Computed values

Compound  Symmetry  System  lab value  Method  Remark  Result
orthorhombic Ag2SbGaSe4  Ama2, No. 40  -  -  PBEsol  -  lattice constant a 8.697 Å; lattice constant b 8.307 Å; lattice constant c 11.93 Å; density 5.572 g/cm³; mean distance to the nearest neighbour 2.491 Å
alpha-AlH3  -  -  optical gap 3.72 eV (powder, UV-vis diffuse reflectance absorption edge)  PBEsol  -  theoretical band gap 2.4 eV
BaW2O6  P-31m  -  -  PBEsol  without LO-TO splitting  highest zone-center phonon 670 cm⁻¹
hexagonal CaCo3CuB (calcium cobalt copper boride)  P6/mmm, No. 191  -  -  PET-OMat-S (machine-learned potential)  -  volume 13 Å³ per atom
tetragonal KRbNaHoF6  P4_2/mmc, No. 131  -  -  PBEsol  -  formation energy -3.2 eV per atom
monoclinic Y2S2Se  C2, No. 5  -  -  HSE06  -  formation energy -2.3 eV per atom
tetragonal Li8Ga intermetallic  I4/mmm, No. 139  -  -  r2SCAN  -  volume 19 Å³ per atom
monoclinic Zr2Ta2NbNi intermetallic  C2/m, No. 12  -  -  r2SCAN  -  formation energy -0.1 eV per atom
rhombohedral Al2Ga3P4As  R3m, No. 160  -  -  PET-OMAD-S (machine-learned potential)  without LO-TO splitting  highest zone-center phonon 444 cm⁻¹
cubic Cs3SO4Br  P-43m, No. 215  -  -  r2SCAN  -  volume 31 Å³ per atom
Ca4Pd4AlCd  Pmmm  -  -  PET-OMat-S (machine-learned potential)  -  volume 23 Å³ per atom
cubic perovskite KTaO3  -  +2% equibiaxial strain in (110)  unstrained KTaO3 (Pm-3m): smallest direct gap 4.35 eV (single crystal, spectroscopic ellipsometry)  GLLB-SC  -  theoretical smallest direct gap 4.774 eV
tetragonal Mn4ZrFe5 intermetallic  P4/mmm, No. 123  under 6 GPa pressure  -  PBEsol  -  transverse speed of sound in a polycrystal 3.090 km/s; elastic Debye temperature 461.9 K
rhombohedral Hg5Se4Te  R3m, No. 160  -  -  HSE06  -  theoretical band gap 0.0 eV
InYAl2N4  P3m1  +3% biaxial strain in the (0001) plane  -  WC  -  theoretical smallest direct gap 1.304 eV
HgZn4S3Se2  Imm2  +2.4% biaxial strain in the (100) plane  -  HSE06  -  theoretical band gap 1.8 eV
M'-LuTaO4  P2/c, No. 13  -  -  HSEsol  -  theoretical band gap 5.6 eV
C4S6  P21/c  at 1.5 GPa  -  rVV10  -  electron effective mass 1.03 electron masses
monoclinic Ta2Mo9 intermetallic  C2/m, No. 12  -  -  PBEsol  -  volume 16 Å³ per atom
monoclinic Ba2Ag2Zn4GaPb  C2, No. 5  under uniaxial strain of -1.6% in the [010] direction  -  r2SCAN  -  density of states within about 0.2 eV of the Fermi level 0.413 states/eV per atom; energy relative to the unstrained cell 0.642 meV/atom; uniaxial stress, positive in tension -0.699 GPa
trigonal InGaSSe2  P3m1, No. 156  lattice fixed to that of InSbSSe2  -  MN15-L  -  theoretical band gap 0.5 eV
AgAlO2  P63/mmc  +2.25% shear strain between [0001] and [11-20]  -  PBEsol  doubtful: two programs disagree under PBEsol  hole mass (harmonic mean over directions) 3.332 m_e
tetragonal Fe5Co4Mn intermetallic  P4/mmm, No. 123  -  -  PBEsol  -  density 8.668 g/cm³; mean distance to the nearest neighbour 2.417 Å; lattice constant a 2.790 Å; lattice constant c 14.02 Å; mean distance from the Mn site to its 8 nearest neighbours 2.413 Å
Hf3S5Te  P3m1  +3.6% biaxial strain in the (0001) plane  -  rev-vdW-DF2  -  theoretical band gap 0.0 eV